Computed values

Crystal	Symmetry	Case	Functional	Remark	V/N [A^3/atom]	observed
Na₂CoGaO₄	P3̄m1, no. 164	-	DFT-PBE	-	10.2	-
YTaS₄	C2/c, no. 15	-	DFT-PBE	-	21.8	-
2H-WSe2	P63/mmc	-1% biaxial strain in the (0001) plane	PET-OMAD-S+D3(BJ) (machine-learned potential)	-	18.5	unstrained WSe2 (P63/mmc): volume 20.15 Å³/atom (diffraction)
BaTiO₃	Amm2, no. 38	-2.4% biaxial strain in the (001) plane	DFT-PBE	-	13.0	unstrained BaTiO3 (Amm2): volume 12.87 Å³/atom (diffraction)
W₃TaSe₄Te₄	Pmm2, no. 25	-	PBE+D3(BJ)	-	22.4	-
PdSe	F4̄3m, no. 216	-	DFT-PBE	-	23.2	PdSe (P42/mbc): volume 19.50 Å³/atom (153 K, diffraction)
ZnO	P63/mmc	-	PBEsol+D3(BJ)	-	13.1	ZnO (P63mc): volume 11.90 Å³/atom (293 K, diffraction)
Si₂CN₄	Aea2, no. 41	-	GFN1-xTB (tight binding)	-	14.3	-
SnSiO4	Pmn21	-2.4% biaxial strain in the (001) plane	DFT-PBE	-	10.0	-
Sc₂GaN₃	I4/mmm, no. 139	-	DFT-PBE	-	11.1	-
defect chalcopyrite HgAl₂Se₄	-	+3% biaxial strain in the (110) plane	DFT-PBEsol	-	26.4	unstrained HgAl2Se4 (I-4): volume 24.99 Å³/atom (diffraction)
Sr₂BiTaO₆	P4/mmm, no. 123	-	DFT-PBE	-	15.6	-
SnWO5	Amm2	-	MACE-MPA-0 (machine-learned potential)	-	14.5	-
CdCo3O4	P3m1	-	PW91	not the ground state	12.7	-
HfNb₂N₃	P3̄m1, no. 164	-	DFT-PBEsol	-	10.8	-
CdZnSeTe	P3m1	+1.6% uniaxial strain along [11-20]	SevenNet-0 (machine-learned potential)	-	29.9	-